V5W3Pd4 [I4mm], I4mm order with 50% unlike pairs by AM05 -> computed E_gap 0.00 eV
C6H2Br2N2O [No. 19] by PET-OMat-S+D3(BJ) (machine-learned potential) (remark: doubtful: it relaxed to a cell whose proportions differ from the given one's by over 8%) -> mean atomic volume 14.2 Å3/atom; vs observed: volume = 13.87 Å³/atom (200 K, diffraction)
Nb4W2Si3Ge [Immm] by hybrid DFT (HSE06) (remark: doubtful: it includes the strain energy of another functional's geometry) -> formation energy -0.51 eV/atom
Ni2W [No. 63], -2% equibiaxial strain in (001) by MACE-MPA-0 (machine-learned potential) -> elastic strain energy 14.65 meV/atom, mean in-plane stress σ∥ (positive = tensile) -9.689 GPa
B6Sb [No. 166] by DFT (PBEsol) -> formation energy 0.03 eV/atom
HfCrF6 [No. 139] by DFT (LDA) -> mean atomic volume 16.3 Å3/atom
Au3Nb [No. 59] by SevenNet-0 (machine-learned potential) (remark: without LO-TO splitting) -> maximum zone-center phonon frequency (no LO-TO splitting) 159 cm⁻¹
Sn2SeTe, two-dimensional (2D) nanosheet, in-plane εxx = εyy = -1% by LAK (remark: doubtful: it relaxed to a cell whose proportions differ from the given one's by over 8%) -> computed E_gap 1.50 eV
α-CO [No. 198] by r²SCAN+D4 -> computed E_gap 6.47 eV
AsPO4 [No. 88], pressurized to 6 GPa by HISS -> computed E_gap 5.35 eV
InNi2PdSb [No. 156] by BEEF-vdW -> density of electronic states g(E) within roughly 0.2 eV on either side of the Fermi level 0.599 states/eV per atom
Pt5Mo [No. 123] by DFT (r2SCAN) (remark: without LO-TO splitting) -> maximum zone-center phonon frequency (no LO-TO splitting) 227 cm⁻¹
CuLiNaF6 [No. 162] by DFT (PBEsol) -> ρ 3.137 g/cc, mean NN distance 1.981 Å, a-axis length 4.950 Å, cell length c 10.35 Å
RbLi2YCl6 [R-3], on the lattice of RbLi2BiCl6 by SevenNet-l3i5 (machine-learned potential) -> K0 12 GPa
CuCo3TiTa [No. 160], +0.8% strain applied along the [0001] axis by DFT (r2SCAN) -> a-axis length 4.751 Å, cell length c 11.42 Å, ρ 10.47 g/cc, mean NN distance 2.473 Å, shortest Co nearest-neighbour distance 2.343 Å, maximum first-shell Co–neighbour separation r_max 2.381 Å
Zn2Ga3AlO8 [R-3m], +3.6% shear strain between [1-100] and [0001] by DFT (r2SCAN) -> computed minimum direct energy gap 3.578 eV
Ca3BaO4 [No. 221] by SCAN+rVV10 -> mean atomic volume 16.0 Å3/atom
TiRu3Al5 [Imm2], at 10 GPa by DFT (LDA) -> density of electronic states g(E) within roughly 0.2 eV on either side of the Fermi level 0.419 states/eV per atom
Ba2GaSb2 [Cmc21] by PET-MAD-S 1.6 (machine-learned potential) -> polycrystalline shear modulus in the Voigt-Reuss-Hill approximation 11.81 GPa, Hill-averaged Young's modulus 31.38 GPa, Poisson's ratio νH in the Hill approximation 0.329, polycrystalline longitudinal sound velocity 2.989 km/s, shear sound speed (polycrystalline) 1.510 km/s, Debye temperature (elastic) 150.3 K
WNbTe5 [No. 11] by r²SCAN+rVV10 -> average first-shell bond length around the Te site 2.834 Å
Pb3Sr4O10 [No. 139] by SevenNet-0 (machine-learned potential) -> formation energy -1.80 eV/atom
Pt4YCa3 [No. 139], +1.5% strain applied along the [001] axis by optB88-vdW -> density of electronic states g(E) within roughly 0.2 eV on either side of the Fermi level 0.311 states/eV per atom
SnW2S6 [No. 156], -1% equibiaxial strain in (0001) by r²SCAN+D3(BJ) (remark: doubtful: the gap is so narrow that the bands may be crossed or inverted) -> computed E_gap 0.02 eV
C6H2Cl2O4 [P21/c], at 1.5 GPa by r²SCAN+D3(BJ) -> mean atomic volume 11.3 Å3/atom; vs observed: C6H2Cl2O4 (P21/c) at ambient pressure: volume = 12.31 Å³/atom (100 K, diffraction)
CoFe3Nb2 [No. 194], pressurized to 4 GPa by DFT (PBEsol) -> volume change -1.582 %
PdAu5Ag4 [No. 10] by PET-OMat-S (machine-learned potential) -> polycrystalline shear modulus in the Voigt-Reuss-Hill approximation 24.12 GPa, Hill-averaged Young's modulus 67.63 GPa, Poisson's ratio νH in the Hill approximation 0.402, polycrystalline longitudinal sound velocity 3.190 km/s, shear sound speed (polycrystalline) 1.293 km/s, Debye temperature (elastic) 167.8 K
ZnAt2 [I-42d] by r²SCAN+rVV10 -> effective mass of electrons 0.23 m₀
Ge2H6O2S [No. 63], uniaxial [010] strain of -2.25%, laterally clamped by rVV10 -> effective mass of electrons 0.76 m₀
Cu5Co3PtNi [P4mm] by DFT (PBEsol) -> ρ 10.83 g/cc, mean NN distance 2.494 Å, a-axis length 2.550 Å, cell length c 17.65 Å, average first-shell bond length around the Cu site 2.590 Å
Al2BAs3 [No. 44] by DFT (PBEsol) -> a-axis length 3.757 Å, b lattice parameter 11.42 Å, cell length c 5.468 Å, ρ 4.099 g/cc, mean NN distance 2.215 Å, shortest As nearest-neighbour distance 2.082 Å
MgO [Pm-3m] by WC -> hole conductivity effective mass (directional harmonic mean) 1.145 m₀
RuNiSmGe2 [No. 119], pressurized to 4.5 GPa by PBEsol+U -> net magnetic moment μ 1.21 μB/atom